Calculated properties

Q: What does DFT-PBEsol give for the Pt-Ni-Al compound PtNi₃Al₄ (R3) (under 6 GPa pressure)?
A: The density of states within about 0.2 eV of the Fermi level is 0.242 states/eV per atom.

Task: estimate the DFT-r2SCAN result for the Pt-Ni-Cu-Al compound Pt₂NiCuAl₄ (Amm2).
Answer: density of states within about 0.2 eV of the Fermi level 0.275 states/eV per atom

Task: estimate the DFT-r2SCAN result for MnCoPt3Ni3 (P-4m2).
Answer: density of states within about 0.2 eV of the Fermi level 1.180 states/eV per atom, spin polarisation near the Fermi level 14.15 % and largest spin moment on one atom 3.611 μB

Q: What does PW91+SOC give for tellurium (Pm3̄m) (shear strain of +2.25% between the [100] and [001] directions)?
A: The density of states within about 0.2 eV of the Fermi level is 0.597 states/eV per atom, the mean Fermi velocity is 13.88 10⁵ m/s, the energy relative to the unstrained cell is 0.012 meV/atom and the shear stress is 0.059 GPa.

Task: estimate the WC result for HgZn2Sn (F-43m) (at 2 GPa) (remark: doubtful).
Answer: density of states within about 0.2 eV of the Fermi level 0.374 states/eV per atom

Task: estimate the LDA (VWN) result for B2 CoTi (Pm3̄m) (-0.75% strain applied along the [111] axis) (remark: doubtful).
Answer: density of states within about 0.2 eV of the Fermi level 1.386 states/eV per atom and mean Fermi velocity 3.189 10⁵ m/s

Task: estimate the DFT-r2SCAN result for barium iron niobate (P4/mmm) (+3.6% strain applied along the [001] axis) (remark: not the ground state).
Answer: density of states within about 0.2 eV of the Fermi level 0.166 states/eV per atom, spin polarisation near the Fermi level -64.63 %, largest spin moment on one atom 3.768 μB, energy relative to the unstrained cell 7.902 meV/atom and uniaxial stress, positive in tension 4.883 GPa

Q: What does LDA+SOC give for hafnium tantalum carbide (HfTa₂C₃) (Immm)?
A: The density of states within about 0.2 eV of the Fermi level is 0.275 states/eV per atom.

Task: estimate the RPBE result for VBiSi₂S₂ (P4mm).
Answer: density of states within about 0.2 eV of the Fermi level 0.433 states/eV per atom, spin polarisation near the Fermi level 50.82 % and largest spin moment on one atom 1.133 μB

Q: What does DFT-r2SCAN give for cobalt nickel bismuth arsenide (Co₂Ni₂BiAs₃) (Pmm2) (under 20 GPa pressure)?
A: The density of states within about 0.2 eV of the Fermi level is 0.522 states/eV per atom.

Q: What does DFT-PBEsol give for TiTaCN (R3m) (at 2 GPa)?
A: The density of states within about 0.2 eV of the Fermi level is 0.312 states/eV per atom and the mean Fermi velocity is 7.147 10⁵ m/s.

Q: What does DFT-PBEsol give for ordered PdGe₀.₅Si₀.₅ (P4/mmm)?
A: The density of states within about 0.2 eV of the Fermi level is 0.480 states/eV per atom, the mean Fermi velocity is 6.631 10⁵ m/s, the Drude plasma energy (mean over directions) is 6.834 eV, the Drude plasma energy (in the basal plane) is 6.714 eV, the Drude plasma energy (along c) is 7.067 eV and the resistivity times mean free path, ρλ (mean over directions) is 8.263 10⁻¹⁶ Ω m².

Task: estimate the DFT-r2SCAN result for TiHfCN (P4/mmm).
Answer: density of states within about 0.2 eV of the Fermi level 0.295 states/eV per atom and mean Fermi velocity 6.747 10⁵ m/s

Task: estimate the DFT-PBE result for bcc magnesium.
Answer: density of states within about 0.2 eV of the Fermi level 0.414 states/eV per atom

Task: estimate the DFT (LDA) result for C15 Pd₂Sr (Fd3̄m) (fixed SrRh₂ cell).
Answer: density of states within about 0.2 eV of the Fermi level 0.480 states/eV per atom

Q: What does DFT-PBE give for B2 NbRu (Pm-3m)?
A: The density of states within about 0.2 eV of the Fermi level is 1.471 states/eV per atom and the mean Fermi velocity is 3.413 10⁵ m/s.

Task: estimate the optB86b-vdW result for NiCoGeSi (P2₁) (-1.5% (010) biaxial strain).
Answer: density of states within about 0.2 eV of the Fermi level 0.473 states/eV per atom

Q: What does DFT-PBE give for TiNbSi4 (F222)?
A: The density of states within about 0.2 eV of the Fermi level is 0.257 states/eV per atom.

Q: What does DFT-r2SCAN give for iridium tungsten oxide (IrWO₅) (Amm2)?
A: The density of states within about 0.2 eV of the Fermi level is 0.229 states/eV per atom.

Q: What does BLYP give for lanthanum antimonide (La₂Sb) (I4/mmm) (+1% (001) biaxial strain)?
A: The density of states within about 0.2 eV of the Fermi level is 1.444 states/eV per atom.

Q: What does DFT-PBEsol give for Ni₃PdGe₂Si₂ (Pm) (under 7.5 GPa pressure)?
A: The density of states within about 0.2 eV of the Fermi level is 0.274 states/eV per atom.

Q: What does DFT-PBE give for the Ni-Pt compound NiPt (R3̄m)?
A: The density of states within about 0.2 eV of the Fermi level is 1.480 states/eV per atom, the mean Fermi velocity is 3.245 10⁵ m/s, the spin polarisation near the Fermi level is -66.68 % and the largest spin moment on one atom is 0.794 μB.
In experiments on Ni0.5Pt0.5 (alloy, Fm-3m), the ordered moment is 0.28 μB (for Ni, magnetic diffuse neutron scattering).

Q: What does DFT-PBE give for zinc lead phosphide (Zn₂PbP₂) (P4̄m2)?
A: The density of states within about 0.2 eV of the Fermi level is 0.468 states/eV per atom.

Task: estimate the r²SCAN+rVV10 result for β-tungsten monoboride (+1.5% strain applied along the [001] axis).
Answer: density of states within about 0.2 eV of the Fermi level 0.364 states/eV per atom and mean Fermi velocity 7.087 10⁵ m/s